Calculated properties

RPBE gives BiPb2TaO6 [Fm-3m] a calculated energy gap of 0.80 eV.
r²SCAN predicts that a free-standing 2D crystal of GeSb2STe3 (uniaxial strain ε_yy = +1.5%, y in-plane and ⊥ shortest lattice vector) has a calculated energy gap of 0.53 eV.
PBE0@PBE gives wurtzite ZnS [P63mc] (+1% (0001) biaxial strain) a calculated energy gap of 4.09 eV. In the lab, unstrained ZnS (2H, P63mc) shows a band gap of 3.91 eV (2 K, gap at Gamma).
rSCAN gives Ba2ScTaO6 [Pmm2] a calculated energy gap of 1.74 eV. As measured, Ba2ScTaO6 (Fm-3m) has a band gap of 4.66 eV (powder, diffuse reflectance).